First-principles data

Cs2PtCl6 (Fm-3m) (+0.75% uniaxial strain along [001]) was studied in GGA-PBE, where its volume per atom equals 33.1 A^3/atom. In the lab, unstrained Cs2PtCl6 (Fm-3m) shows a volume of 29.35 Å³/atom (diffraction).
tetragonal CoCuAl₂ (P4/mmm, tetragonal) (pressure: 4 GPa) was studied in EAM (force field), where its lowest zone-center optical phonon frequency (negative if imaginary) equals 162.7 1/cm.
Within rev-vdW-DF2, Sn4Se3Te (P4mm) (on the lattice of Pb4Se3Te) (remark: doubtful: the gap is so narrow that the bands may be inverted) is found to have a mh* (harmonic average over directions) of 0.147 m_e.
orthorhombic PbAl₂HfO₆ (Imm2, orthorhombic) was studied in DFT-LDA, where its E_f equals -3.17 eV atom⁻¹.